Computed values

Crystal & Symmetry & Case & experiment & Method & Remark & Result \\
\hline
PtTaW$_{2}$ & Fm$\bar{3}$m, No. 225 & - & - & EAM (force field) & without LO-TO splitting & maximum zone-center phonon frequency (no LO-TO splitting) 177 cm⁻¹ \\
Ge$_{2}$In$_{2}$La$_{2}$O & I4/mmm, No. 139 & - & - & mBEEF & - & DOS within ~0.2 eV of E$_{F}$ 0.506 states/eV per atom \\
C$_{12}$H$_{12}$O$_{4}$ & C2/m, No. 12 & - & - & HSE06+D3(BJ) & - & lowest zone-center optical phonon frequency (negative if imaginary) 24.47 cm⁻¹ \\
MgPb$_{2}$Sn$_{2}$Te$_{5}$ & R3m, No. 160 & - & - & r2SCAN & - & E$_{f}$ -0.49 eV atom⁻¹ \\
Cl$_{3}$Cs$_{2}$I$_{3}$Ti & Fmm2, No. 42 & - & - & r2SCAN & - & theoretical direct gap E$_{g}$,dir 1.057 eV \\
Ca2Sc3O6 & C2/m & - & - & HISS & - & mean atomic volume 12.7 A^3/atom \\
hexagonal GaInO$_{3}$ & - & +1.5% shear strain between [1-100] and [0001] & unstrained GaInO3 (β-Ga2O3 type, C2/m): band gap 3.3 eV (approximate) & SOGGA & - & theoretical direct gap E$_{g}$,dir 1.762 eV \\
CdHgSe$_{4}$Ti & I$\bar{4}$, No. 82 & - & - & PBEsol & - & onset energy of strong light absorption (abs. coeff. 10/μm) 1.608 eV; reflectance at 589 nm 41.59 %; refractive index at a wavelength of 589 nm 4.114; optical constant k at λ = 589 nm 1.420; refractive index at a wavelength of 193 nm 1.746; optical constant k at λ = 193 nm 1.560 \\
Mg$_{2}$PbSeTe$_{2}$ & Cm, No. 8 & on the lattice of PbCd2SeTe2 & - & optB86b-vdW & - & theoretical direct gap E$_{g}$,dir 2.007 eV \\
Bi$_{3}$Ga$_{4}$P & P$\bar{4}$3m, No. 215 & - & - & PBEsol & - & theoretical bandgap 0.00 eV \\
C$_{10}$H$_{12}$O$_{8}$ & P$\bar{1}$, No. 2 & at 4.5 GPa & C10H12O8 (P-1) at ambient pressure: volume 9.93 Å³/atom (295 K, diffraction) & r²SCAN+D3(BJ) & - & mean atomic volume 7.9 A^3/atom \\
HfTaO4 & C2/m & - & - & PET-OMat-S (machine-learned potential) & - & lowest zone-center optical phonon frequency (negative if imaginary) 79.65 cm⁻¹ \\